Simulation summary

1. WMo2Si6 in C222, (001) surface, 13.1 Å film: DFT (LDA) electron work function 4.47 eV
2. Mo1 S1 Te1 in P63mc, 2D form, 3 monolayers: r²SCAN+D3(BJ) electron work function 3.32 eV
3. β-moly disilicide(0001) surface, 6.6 Å thick layer: DFT-PBE electron work function 4.16 eV; vs measured: MoSi2 (I4/mmm): work function = 4.73 eV
4. Ge1 S1 Sb2 Te3, neutral Sb vacancy (site 1 of 2) in a sheet, supercell of 28 atoms: revTPSS (remark: doubtful) electron work function 5.03 eV
5. tetragonal WSi2 in I4/mmm, (001) surface, 11.7 Å film: DFT-PBEsol electron work function 4.52 eV; vs measured: WSi2 (I4/mmm): work function = 4.7 eV (300 K)
6. Ge2 Pb1 Sn1(100) surface in Pmn21, 8.8 Å thick layer: r²SCAN+D3(BJ) electron work function 4.45 eV
7. Cu3Au-type Ag3Au(111) surface, 4.7 Å thick layer: DFT-PBEsol electron work function 4.71 eV
8. Ag1 Au4(001) surface in Immm, 14.7 Å thick layer: DFT-PBE electron work function 4.92 eV
9. FeB-type hafnium monosilicide(010) surface, 3.8 Å thick layer: DFT-PBEsol electron work function 4.12 eV
10. S2 Se2 Sn1 Ti1 in Cm, 2D form, 1 monolayer: DFT (LDA) (remark: doubtful) electron work function 5.98 eV
11. Al2 Ga1, thin film exposing the (001) face, ~9 Å slab cut parallel to {111} of the cubic parent structure, with Sn occupying the outermost Al sites: DFT (LDA) electron work function 4.18 eV
12. Ag1 Cu1 Zn2(110) surface in P4/mmm, 8.5 Å thick layer: WC electron work function 4.54 eV
13. Pb3SiC2, F substituting for C (4-fold site) in a sheet, 1 in 8: DFT-PBE (remark: doubtful) electron work function 4.44 eV
14. PdSe2 (palladium diselenide) in Pa-3, (010) face, 6.3 Å thick layer: DFT-PBEsol electron work function 5.04 eV; vs measured: PdSe2 (puckered pentagonal layered, Pbca): work function = 4.88 eV (film, 20 layers, Kelvin probe force microscopy)
15. WC-type tantalum(III) nitride(11-20) surface, 7.3 Å thick layer: DFT-PBE electron work function 4.07 eV; vs measured: TaN (phase not stated): work function = 4.3 eV (film, approximate, gate metal)
16. Bi2Te3 (dibismuth tritelluride), neutral Bi vacancy in a sheet, supercell of 35 atoms: DFT-PBE (remark: doubtful) electron work function 5.25 eV